DFT results

- C2La2N4O in No. 15: r2SCAN+rVV10 volume 13.7 Å³/atom; vs experimental value: volume = 13.86 Å³/atom (diffraction)
- CKO4Ti4 in No. 166: DFT (r2SCAN) density 4.62 g/cm³, cohesive energy 6.17 eV/atom, states at Fermi level 0.425 per eV per atom
- Ni2Mn2FeF10 in P42/mnm: r2SCAN+U largest atomic moment 4.24 μB, magnetisation 0.00 T, lead of parallel spins over the best other order -24 meV per magnetic atom
- PdTeS in P21: r2SCAN+rVV10 exfoliation energy 24.5 meV/Å²
- GdN3Se in No. 221: DFT (r2SCAN) volume 11.3 Å³/atom
- CuNaTe in No. 62: HSEsol net magnetic moment 0.00 μB/atom
- RbCuSb2Se4 in Cmcm: r2SCAN+rVV10 density 5.53 g/cm³, energy above competing phases 33 meV/atom, cohesive energy 3.17 eV/atom
- RbSrCl3 in Pnma: r2SCAN+rVV10 formation energy -2.66 eV/atom